Calculated properties

When Pb2FeTaO6 (Pmm2) (+2% biaxial strain parallel to (010)) is calculated with DFT (PBEsol) (remark: not the ground state), the net moment is 0.45 μB/atom. Experimentally, Ge2As2Te5 (P-3m1) has a = 4.084, c = 17.01 Å (trigonal) and a density of 6.3 g/cm³ (trigonal, X-ray density). When Ge2As2Te5 (P-3m1) is calculated with rev-vdW-DF2, the lattice constant a is 4.154 Å, the lattice constant c is 16.64 Å, the density is 6.233 g/cm³, the mean distance to the nearest neighbour is 2.916 Å, the shortest distance from As to its first shell of neighbours is 2.861 Å and the longest distance from As to its first shell of neighbours is 3.032 Å. In experiments on CO2 (Pa-3), the volume is 14.82 Å³/atom (150 K, diffraction). We ran r2SCAN+D3(BJ) on CO2 (P6222) and found that its volume is 8.0 Å³/atom. We ran DFT (PBEsol) on InLiH2F2 (R3m) (P = 2 GPa) and found that its change in volume is -3.624 %. When GeSnAs2 (R3m) is calculated with PBE+D3(BJ), the volume is 29.0 Å³/atom. When a sheet of GeSb2Te4 (+2% uniaxial strain along a shortest lattice vector) is calculated with PBEsol+SOC, the ionization energy is 4.98 eV. We ran PBE+D3(BJ) on In2Ga2SSe3 (P3m1) (-2% biaxial strain parallel to (0001)) and found that its strain normal to the (0001) plane is 1.145 %. We ran HSE06 hybrid DFT on Ge and found that its calculated band gap is 0.60 eV. We ran DFT (PBE) on w-BN (P6_3mc) and found that its mean electron mass is 0.42 m_e. When SnCd2ZnO4 (P3m1) is calculated with PW91, the density of states within about 0.2 eV of the Fermi level is 0.088 states/eV per atom. We ran DFT (PBE) on NiMoP2 (P6_3/mmc) (-1.2% strain applied along the [0001] axis) and found that its density of states within about 0.2 eV of the Fermi level is 0.303 states/eV per atom, its energy relative to the unstrained cell is 1.663 meV/atom and its uniaxial stress, positive in tension is -3.409 GPa. We ran rSCAN on Fe3SO6 (R3) and found that its calculated band gap is 0.00 eV.